Crystal	Space group	System	Functional	Result	measured
YAl3O6	C2/m	-	PBE	D_calc 3.771 g/cm³; mean NN distance 1.847 angstrom; cell parameter a 10.80 angstrom; unit-cell parameter b 3.289 angstrom; c 6.938 angstrom; β angle of the conventional unit cell 108.1 deg	-
CoPtPAs	Pmm2	-	r²SCAN	D_calc 10.16 g/cm³; mean NN distance 2.373 angstrom; cell parameter a 3.559 angstrom; unit-cell parameter b 5.301 angstrom; c 6.234 angstrom; mean distance between the platinum site and the 8 closest atoms 2.573 angstrom	-
BaSrV2O6	P-6m2	-	PBEsol	D_calc 5.449 g/cm³; mean NN distance 2.105 angstrom; cell parameter a 5.652 angstrom; c 4.658 angstrom; mean distance between the vanadium site and the 6 closest atoms 1.925 angstrom	-
AuAlTi2O6	Pmm2	at 15 GPa	PBEsol	D_calc 6.710 g/cm³; mean NN distance 1.848 angstrom; volume strain ε_V -24.13 %	-
beta-Sn3N4	-	-	PBE	D_calc 5.699 g/cm³; mean NN distance 2.052 angstrom; cell parameter a 8.938 angstrom; c 3.472 angstrom; mean distance between the tin site and the 4 closest atoms 2.059 angstrom	Sn3N4 (γ, spinel, Fd-3m): density 7.42 g/cm³
Ba2ZrTiO6	Fm-3m	+4.5% biaxial strain in the (001) plane	PBE	D_calc 5.678 g/cm³; mean NN distance 2.223 angstrom; minimum first-shell coordination distance d_min of O 1.933 angstrom; maximum distance from O to its first-shell neighbors 2.193 angstrom; strain along the (001) plane normal -2.464 %	-
WS3	Pm-3m	-	PBEsol	D_calc 4.665 g/cm³; mean NN distance 2.318 angstrom; cell parameter a 4.637 angstrom; mean distance between the sulfur site and the 2 closest atoms 2.318 angstrom	-
Ta2Se5	Pmmn	-	PBEsol	D_calc 5.789 g/cm³; mean NN distance 2.381 angstrom; cell parameter a 4.751 angstrom; unit-cell parameter b 15.28 angstrom; c 5.982 angstrom; average first-shell bond length around the Se site 2.688 angstrom	-
PbSrTa2O6	P4/mmm	-	r²SCAN	D_calc 9.459 g/cm³; mean NN distance 2.180 angstrom; cell parameter a 4.037 angstrom; c 8.109 angstrom; mean distance between the lead site and the 12 closest atoms 2.896 angstrom	-
YAlO3	R-3c	-	r²SCAN	D_calc 5.396 g/cm³; mean NN distance 1.959 angstrom; cell parameter a 5.259 angstrom; c 12.63 angstrom; smallest separation between any aluminum atom and another atom 1.887 angstrom	YAlO3 (orthorhombic, Pnma): density 5.35 g/cm³ (single crystal, undoped)
FeNiTi2O6	R3	-	PBE	D_calc 4.887 g/cm³; mean NN distance 1.929 angstrom; cell parameter a 5.090 angstrom; c 13.91 angstrom; mean distance between the iron site and the 6 closest atoms 2.099 angstrom	-
W4S5Se3	Pm	Pm configuration, 35% heteroatomic pairs	PBE+D3(BJ)	D_calc 8.556 g/cm³; mean NN distance 2.439 angstrom; cell parameter a 5.539 angstrom; unit-cell parameter b 3.199 angstrom; c 12.40 angstrom; β angle of the conventional unit cell 90.01 deg	-
NbPt2Al3	Pmc21	-	LDA	D_calc 10.41 g/cm³; mean NN distance 2.545 angstrom; cell parameter a 4.113 angstrom; unit-cell parameter b 8.179 angstrom; c 5.351 angstrom; average first-shell bond length around the Al site 2.658 angstrom	-
Cs2SiF6	Fm-3m	-	PBEsol	D_calc 3.942 g/cm³; mean NN distance 2.034 angstrom; cell parameter a 8.825 angstrom; mean distance between the cesium site and the 12 closest atoms 3.159 angstrom	a = 8.88 Å (K2PtCl6 type)
SnPbSi	P3m1	-	PBEsol	D_calc 6.283 g/cm³; mean NN distance 2.687 angstrom; cell parameter a 4.391 angstrom; c 11.21 angstrom; mean distance between the lead site and the 4 closest atoms 2.817 angstrom	-
NbC	P-6m2	-	PBEsol	D_calc 7.675 g/cm³; mean NN distance 2.258 angstrom; cell parameter a 3.029 angstrom; c 2.856 angstrom; mean distance between the carbon site and the 6 closest atoms 2.258 angstrom	NbC (Fm-3m): density 7.788 g/cm³
BiSbS2	P3m1	-	PBE+D3(BJ)	D_calc 6.409 g/cm³; mean NN distance 2.786 angstrom; cell parameter a 4.037 angstrom; c 21.75 angstrom; average first-shell bond length around the S site 2.926 angstrom	-
SnPbO2	P4/nmm	-	rev-vdW-DF2	D_calc 7.696 g/cm³; mean NN distance 2.279 angstrom; cell parameter a 3.928 angstrom; c 10.01 angstrom; mean distance between the lead site and the 4 closest atoms 2.321 angstrom	-
La2NiSiO6	P4/mmm	-	PBE	D_calc 6.821 g/cm³; mean NN distance 1.990 angstrom; cell parameter a 3.784 angstrom; c 7.832 angstrom; mean distance between the nickel site and the 4 closest atoms 1.892 angstrom	-
LaGeNO2	I212121	-	r²SCAN	D_calc 7.359 g/cm³; mean NN distance 2.046 angstrom; cell parameter a 5.483 angstrom; unit-cell parameter b 5.521 angstrom; c 7.678 angstrom; mean distance between the germanium site and the 6 closest atoms 1.957 angstrom	-
Ca2TiTaO6	P4/mmm	-	PBE	D_calc 5.387 g/cm³; mean NN distance 2.112 angstrom; cell parameter a 3.963 angstrom; c 7.948 angstrom; mean distance between the tantalum site and the 6 closest atoms 1.986 angstrom	-
Ti2NF2I	Pmmm	-	PBEsol	D_calc 4.968 g/cm³; mean NN distance 2.132 angstrom; cell parameter a 3.219 angstrom; unit-cell parameter b 3.904 angstrom; c 7.305 angstrom; mean distance between the iodine site and the 4 closest atoms 2.897 angstrom	-
α-GeSe	-	-	rev-vdW-DF2	D_calc 5.368 g/cm³; mean NN distance 2.589 angstrom; cell parameter a 11.00 angstrom; unit-cell parameter b 3.891 angstrom; c 4.381 angstrom; smallest separation between any germanium atom and another atom 2.589 angstrom	density 5.6 g/cm³ (orthorhombic, 298 K), a = 10.818, b = 3.833, c = 4.388 Å (powder XRD, on the paper's own axes)
PdAuGe2	Pmn21	-	PBE	D_calc 10.29 g/cm³; mean NN distance 2.586 angstrom; cell parameter a 3.886 angstrom; unit-cell parameter b 5.794 angstrom; c 6.432 angstrom; mean distance between the palladium site and the 10 closest atoms 2.832 angstrom	-